Calculated properties

VPtSSe3 (space group Pm, no. 6) / PBE+D3(BJ) (remark: doubtful) / electronic DOS in a window of about ±0.2 eV centered on the Fermi energy: 0.309 states/eV per atom / spin polarisation near the Fermi level: 55.27 %
hexagonal GeSb4Te7 (space group P-3m1, no. 164), -0.5% (0001) biaxial strain / HSE06@PBE (remark: doubtful: the step to a band edge, which was taken from another method's bands, may not hold here) / calculated direct band gap: 0.260 eV
Mg14AlSb (space group P-6m2, no. 187) / DFT-PBE / formation energy: -0.02 eV atom⁻¹
RbTl2Bi (space group Fm-3m, no. 225), +1.6% (001) biaxial strain / CHGNet 0.3.0 (machine-learned potential) / V/N: 36.1 Å³/atom
PdAu2In3 (space group Cmmm, no. 65) / DFT-r2SCAN / V/N: 21.8 Å³/atom
GeBiSbTe4 (space group R3m) / MACE-MPA-0 (machine-learned potential) / bulk modulus K: 39 GPa
HfVN2 (space group P-6m2, no. 187) / DFT-PBEsol / unit cell dimension a: 2.933 angstrom / unit cell dimension c: 5.295 angstrom / crystallographic density Dx: 10.84 g/cm^3 / average nearest-neighbour interatomic distance: 2.121 angstrom / smallest first-neighbour distance of hafnium: 2.210 angstrom / distance from hafnium to the furthest atom in its first coordination sphere: 2.210 angstrom
SiSn (space group Fm-3m) / PET-OMAD-S (machine-learned potential) / ΔE (vs. Cm phase): 3.43 meV/atom
ZrCl4 (space group P2/c, no. 13) / PBE+D3(BJ) (remark: doubtful) / me*: 3.06 m0
HfSnSe4 (space group P4/mmm, no. 123), at 1 gigapascals / PW91 / calculated VBM–CBM gap: 0.00 eV
Cu2NF (space group P-4m2, no. 115), at 5 gigapascals / DFT-PBE / electronic DOS in a window of about ±0.2 eV centered on the Fermi energy: 0.312 states/eV per atom / average Fermi velocity: 3.580 10⁵ m/s
Sb, two-dimensional (2D) nanosheet / DFT-PBEsol (remark: doubtful) / electron work function: 3.77 eV
LiAgH2O2 (space group Pma2, no. 28) / DFT-PBEsol (remark: doubtful) / hole conductivity effective mass (directional harmonic mean): 1.373 m0
Ga3AlO6 (space group Cm, no. 8), -2.4% uniaxial strain parallel to [010] / GFN1-xTB (tight binding) / energy difference ΔE with respect to the unstrained lattice: 3.172 meV/atom / uniaxial stress (tension positive): -3.880 GPa
Ta3CoNi2C (space group Fd-3m) / DFT-PBE / maximum spin magnetic moment on a single atom: 0.000 Bohr magnetons
Pt3S2Se4 (space group C2/m, no. 12), -0.8% (001) biaxial strain / PBE0 / calculated direct band gap: 0.623 eV
YF3 (space group Pnma, no. 62), +1.5% (001) biaxial strain / PET-OMAD-S (machine-learned potential) (remark: doubtful: it relaxed to a cell whose proportions differ from the given one's by over 8%) / energy difference ΔE with respect to the unstrained lattice: 3.028 meV/atom / average in-plane normal stress (+ tensile, − compressive): 2.778 GPa
Gd3CSb (space group Pm-3m, no. 221) / PET-OMat-S (machine-learned potential) / Hill shear modulus: 49.72 GPa / modulus of elasticity (Hill average): 122.2 GPa / second-order elastic constant C11: 166.5 GPa / second-order elastic constant C12: 29.17 GPa / second-order elastic constant C44: 39.97 GPa
Pb3S2Se (space group P3m1) / DFT (LDA) / formation energy: -0.34 eV atom⁻¹
SrBrI, two-dimensional (2D) nanosheet / DFT-PBEsol (remark: doubtful) / VBM depth below vacuum: 6.70 eV
RuCoAl2 (space group Fm-3m) / MACE-MPA-0 (machine-learned potential) / bulk modulus K: 203 GPa
Ni7Au (space group Fm-3m, no. 225) / MACE-MPA-0 (machine-learned potential) / bulk modulus K: 191 GPa
rock-salt AlSb (space group Fm-3m) / DFT-PBEsol / V/N: 23.1 Å³/atom; vs observed: AlSb (F-43m): volume = 28.86 Å³/atom (diffraction)
Ti4Ni4GeSi3 (space group Pm) / DFT (LDA) / electronic DOS in a window of about ±0.4 eV centered on the Fermi energy: 0.540 states/eV per atom
NbWZrS6, sheet / DFT-r2SCAN / electron work function: 6.08 eV
Hf2ZrNbO8 (space group P-4m2) / DFT-PBE (remark: doubtful) / electronic DOS in a window of about ±0.4 eV centered on the Fermi energy: 0.259 states/eV per atom
ZnTe (space group F-43m, no. 216) / bond-order (force field) / Hill shear modulus: 20.99 GPa / modulus of elasticity (Hill average): 56.23 GPa / second-order elastic constant C11: 78.29 GPa / second-order elastic constant C12: 48.35 GPa / second-order elastic constant C44: 26.34 GPa / Hill-averaged Poisson ratio: 0.339; vs observed: shear modulus = 23.4 GPa, Young's modulus = 61.1 GPa, C11 = 71.3 GPa (cubic), C12 = 40.7 GPa (cubic), C44 = 31.15 GPa (cubic, single crystal, 298 K, constant E), Poisson's ratio = 0.31
Zr2Ni2ZnGe (space group Amm2, no. 38), +2% uniaxial strain parallel to [010] / DFT-PBE / V/N: 15.6 Å³/atom
AuSbZr2O6 (space group P4/mmm) / SevenNet-0 (machine-learned potential) (remark: without LO-TO splitting) / highest optical phonon frequency at Γ: 701 cm-1
SiGe (space group P2_1/m, no. 11), +2.4% (001) biaxial strain / DFT-r2SCAN / hole conductivity effective mass (directional harmonic mean): 0.144 m0 / energy difference ΔE with respect to the unstrained lattice: 14.93 meV/atom / average in-plane normal stress (+ tensile, − compressive): 4.430 GPa
Mn3Ni2AgP3 (space group Amm2, no. 38) / DFT-PBEsol / electronic DOS in a window of about ±0.2 eV centered on the Fermi energy: 0.637 states/eV per atom / spin polarisation near the Fermi level: -30.25 % / maximum spin magnetic moment on a single atom: 2.211 Bohr magnetons
Cu6Hg3As4S12 (space group R3, no. 146) / r²SCAN+D3(BJ) / V/N: 20.0 Å³/atom; vs observed: volume = 20.43 Å³/atom (diffraction)